Ca1 Ga1 Pd1 Sr1 in Amm2 by GGA-PBEsol => bulk elastic modulus 35 GPa
indium tantalate in F-43m by HSE06 hybrid DFT => V/N 29.2 Å^3/atom [experiment: InTaO4 (P2/c): volume 11.98 Å³/atom (diffraction)]
Mo1 Se1 Te1 in P3m1 by DFT-LDA => calculated energy band gap 0.00 eV
Be1 S2 Se2 Zn3 in Cmm2, (001) plane strained biaxially by -0.5% by GGA-PBEsol => frequency of the lowest Γ-point optical mode (negative values denote imaginary frequencies) 77.70 cm^-1, average ε∞ 6.460, long-wavelength refractive index n∞ averaged over polarisation directions 2.542
Ag2 Cd1 Se1 Si1 Te3 in Cm by TASK => calculated minimum direct band gap 1.266 eV
CdRh2 in Fd-3m by r2SCAN meta-GGA => V/N 16.2 Å^3/atom
AgCu5 in P4/mmm, +1.5% uniaxial strain along [110] by EAM (force field) => V/N 12.8 Å^3/atom
Au1 Hf4 Zn1 in Cmmm by GAM (remark: without LO-TO splitting) => highest Γ-point phonon frequency 173 cm^-1
Ge4SSe2Te in P4/mmm by r2SCAN meta-GGA => V/N 22.8 Å^3/atom
Mo1 Rh6 Ta1 in P-6m2 by SCAN (remark: doubtful: it includes the strain energy of another functional's geometry) => E_f -0.46 eV/atom
TiFeCo3Au in R3m by r2SCAN+rVV10 (remark: doubtful) => magnetization M 1.11 Bohr magnetons per atom
Sc2GaN3 in P-3m1 by PBEsol0 => calculated energy band gap 2.55 eV
fluorite-type platinum dialuminide, sheared by +2.25% between the [001] and [110] axes by r2SCAN meta-GGA => average nearest-neighbor distance 2.547 angstrom, minimum first-shell distance around Al 2.547 angstrom, longest Al–X distance (X = first-shell neighbor) 2.568 angstrom
ordered WSi0.5Ge0.5 in Cmmm by WC => calculated energy band gap 0.00 eV
ordered Al1.5Ga0.5NAs in Cmm2 by r2SCAN meta-GGA => E_f -0.60 eV/atom
Ba1 Ca1 Ga1 Ir1 in R3m by r2SCAN meta-GGA => V/N 32.7 Å^3/atom
tetragonal strontium magnesium molybdate by r2SCAN+D3(BJ) => V/N 12.2 Å^3/atom [experiment: Sr2MgMoO6 (P-1): volume 12.27 Å³/atom (diffraction)]
Al1 Bi3 S6 in R3m, with the lattice vectors of Bi3AlSe6 by r2SCAN+D3(BJ) (remark: without LO-TO splitting) => highest Γ-point phonon frequency 323 cm^-1
Al1 Ni2 Pd1 in P4/mmm by HSE06 hybrid DFT => calculated energy band gap 0.00 eV
Ba4Ra2As3I3 in P-1 by PET-MAD-S 1.6 (machine-learned potential) => E_f -1.78 eV/atom
Au1 Cs1 K1 P1 in P2_1/m by PBEsol+D3(BJ) => E_f -0.52 eV/atom
RuRh3Pt4 in P4/mmm by revTPSS => V/N 14.6 Å^3/atom
Ni1 Ru1 Zn1 Zr1 in Pmmm by PET-OMat-S (machine-learned potential) (remark: without LO-TO splitting) => highest Γ-point phonon frequency 233 cm^-1
Ge3 P4 in P-43m, with the lattice vectors of Si3P4 by HSE06 hybrid DFT => calculated energy band gap 0.46 eV